First-principles data

| formula | symmetry | case | lab value | method | remark | result |
|---|---|---|---|---|---|---|
| CdSnO3(100) surface | C2/m | 11.6 Å film | - | HSE06@PBE | - | E_vac − E_VBM 8.23 eV |
| ScInO3(100) surface | C2/m | 17.3 Å film | - | GGA-PBE | - | E_vac − E_VBM 6.67 eV |
| NbMoAl6 | P4/mmm | Si substituting for Al (next to 8 Al and 4 Mo), 1 in 24 | - | GGA-PBEsol | - | density of states within about 0.4 eV of the Fermi energy 0.359 states/eV per atom |
| HfZrC2(110) surface | P4/mmm | 7.0 Å film | - | PET-OMat-S (machine-learned potential) | - | surface formation energy 1.67 J m⁻² |
| BiSb3Te6 | Cm | free-standing 2D crystal, 2 layers | - | PBE+D4 | doubtful | E_vac − E_VBM 3.96 eV |
| FeTi2P2Cl2 | Cm | (010) surface, 8.2 Å film | - | GGA-PBE | doubtful | E_vac − E_VBM 4.39 eV |
| YSc2Al3N6 | Cm | neutral N monovacancy (site 1 of 6), 24-atom cell, from the pure elements | - | GGA-PBE | - | ΔE_f 3.50 eV |
| In2GaAlSb4 | Cm | - | - | LDA | - | average volume per atom 31.0 Å3/atom |
| Zn5S2SeTe2(010) surface | Imm2 | 4.1 Å film | - | GGA-PBE | - | surface formation energy 0.22 J m⁻² |
| SnGeSe4 | P2/m | sheet, 2 layers | - | optB86b-vdW | doubtful | WF 5.83 eV |
| CoAl | C2/m | - | CoAl (Pm-3m): density = 6.07 g/cm³ (pycnometric) | GGA-PBE | - | unit-cell edge length a 8.469 Å; unit cell dimension b 3.856 Å; cell parameter along the c axis 4.942 Å; ρ 5.901 g/cm^3; mean nearest-neighbour (NN) spacing 2.427 Å; lattice angle β of the conventional cell 116.0 degrees |
| TaTe2 | - | free-standing 2D crystal | - | GGA-PBEsol | doubtful | density of states within about 0.4 eV of the Fermi energy 0.756 states/eV per atom |
| La4PN3 | Pm-3m | - | - | PET-OMAD-S (machine-learned potential) | doubtful: the cell and its end members may not have kept one structure | enthalpy of mixing ΔH_mix from the Fm-3m end members LaN and LaP 164.3 meV per atom |
| MnNi2Pd3Ge3 | Amm2 | - | - | SevenNet-0 (machine-learned potential) | - | Voigt–Reuss–Hill shear modulus 20.58 GPa; isotropic Young's modulus in the Voigt–Reuss–Hill (VRH) scheme 58.27 GPa; ω_max(Γ) of the simulation cell 230.1 1/cm; VRH Poisson's ratio 0.416; longitudinal wave speed c_L in a polycrystal 3.949 km s⁻¹; transverse sound velocity v_t of the polycrystalline aggregate 1.500 km s⁻¹ |
| YSc | P-6m2 | neutral Y vacancy, under -2.4% of biaxial strain in the (0001) plane, 36-atom cell | - | rVV10 | - | density of states within about 0.4 eV of the Fermi energy 1.718 states/eV per atom |
| 4Hc-TaSe2 | - | - | volume = 21.75 Å³/atom (diffraction) | PBE+D3(BJ) | - | average volume per atom 21.0 Å3/atom |
| FeTaN2 | P-6m2 | (11-20) surface, 8.8 Å film | - | MACE-MPA-0 (machine-learned potential) | - | surface formation energy 0.73 J m⁻² |
| InGaAl2O6 | R3 | - | - | RPBE | - | calculated electronic band gap 2.70 eV |
| InHF2 | P4/mmm | neutral H self-interstitial, 32-atom cell | - | HSE06@PBE | - | total spin magnetic moment of the cell 1 μB; largest atomic spin magnetic moment 0.264 μB |
| ZrTi4N5 | I4/m | (001) surface, 6.5 Å film | - | GGA-PBE | - | surface formation energy 1.20 J m⁻² |
| TaW(100) surface | Cmmm | 9.7 Å film | - | GGA-PBE | - | mean nearest-neighbour (NN) spacing 2.720 Å; slab thickness between the outermost nuclei 7.977 Å; shortest nearest-neighbor distance 2.658 Å |
| ScNbGa2Sb2(010) surface | Amm2 | 7.9 Å film | - | GGA-PBEsol | - | WF 4.30 eV |
| IrCoCuAl3 | P4mm | neutral Cu vacancy, 24-atom cell | - | LAK | - | density of states within about 0.4 eV of the Fermi energy 0.260 states/eV per atom; spin polarisation of the electronic states near the Fermi level -8.96 %; largest atomic spin magnetic moment 1.016 μB |
| Al3As2Sb | P3m1 | neutral Al-on-Sb antisite, 24-atom cell, from the pure elements | - | LDA | doubtful | ΔE_f 2.01 eV |